formula & symmetry & case & theory & volume [Å3/atom] & observed \\
\hline
Ge1 Ir1 Pt3 Si3 & R3, #146 & under an applied pressure of 4.5 GPa & DFT-PBEsol & 14.3 & - \\
Cd2 Pt1 & Fm$\bar{3}$m, #225 & - & MACE-MPA-0 (machine-learned potential) & 22.3 & - \\
Ca2 Mg1 O6 Os1 & Fm$\bar{3}$m, #225 & - & DFT-PBEsol & 11.6 & - \\
damiaoite (PtIn$_2$) & - & +1% equibiaxial strain in (001) & PET-OMat-S (machine-learned potential) & 22.7 & unstrained PtIn2 (Fm-3m): volume = 21.37 Å³/atom (diffraction) \\
vacancy-ordered double perovskite Rb$_2$SnCl$_6$ & - & - & DFT-PBEsol & 28.6 & volume = 28.94 Å³/atom (diffraction) \\
Mg2TaSb3O12 & Cmm2 & - & DFT-r2SCAN & 11.3 & - \\
Al1 Li1 O6 Sn2 & P4/mmm, #123 & - & DFT-PBEsol & 12.7 & - \\
cubic K2TeCl6 & Fm-3m & - & DFT (LDA) & 26.2 & volume = 28.96 Å³/atom (diffraction) \\
C2 Si1 Ti3 & P6$_3$/mmc, #194 & - & PET-MAD-S 1.6 (machine-learned potential) & 12.1 & volume = 11.89 Å³/atom (diffraction) \\
VO2 & Imma & spins alternating (100) planes & DFT-PBEsol & 15.6 & VO2 (P21/c): volume = 9.84 Å³/atom (diffraction) \\
Pt2RuIrSi4 & Pm & at 12 GPa & DFT-PBE & 13.9 & - \\
Ba2 O6 P1 Sb1 & Fm$\bar{3}$m, #225 & - & MACE-MPA-0 (machine-learned potential) & 13.8 & - \\
As2 In3 P1 & I$\bar{4}$m2, #119 & - & DFT-r2SCAN & 27.5 & - \\
Ba1 O6 Pb1 Zr2 & P4/mmm, #123 & uniaxially strained by +1.6% along [001] & DFT-PBEsol & 14.6 & - \\
Sn2Ge5Si & P3m1 & - & DFT-PBE & 26.4 & - \\
P1 W1 & P$\bar{6}$m2, #187 & - & PET-OMAD-S (machine-learned potential) & 14.2 & P1 W1 (Pnma): volume = 14.39 Å³/atom (diffraction) \\
In2GaPSb2 & P3m1 & - & DFT-PBE & 30.9 & - \\
Ge3 Ni5 Pt3 Si5 & Pm, #6 & - & DFT-PBEsol & 13.5 & - \\
Co2 P1 & Pnma, #62 & -1.2% equibiaxial strain in (100) & PET-OMat-S (machine-learned potential) & 10.6 & unstrained Co2 P1 (Pnma): volume = 10.92 Å³/atom (diffraction) \\
Ge1 Mg2 O2 Se2 & Cm, #8 & uniaxially strained by -3% along [010] & PET-OMAD-S (machine-learned potential) & 19.5 & - \\
As3 Ga2 In3 P2 & R3m, #160 & - & DFT-PBEsol & 24.9 & - \\
Pb2HgSn2Te5 & P4mm & +1% biaxial strain in the (001) plane & DFT-r2SCAN & 32.3 & - \\
CaF2-type CoSi$_2$ & - & - & GFN1-xTB (tight binding) & 13.7 & volume = 12.87 Å³/atom (diffraction) \\
Fe1 Mn1 Ni6 & Fm$\bar{3}$m, #225 & - & DFT-PBEsol & 10.8 & - \\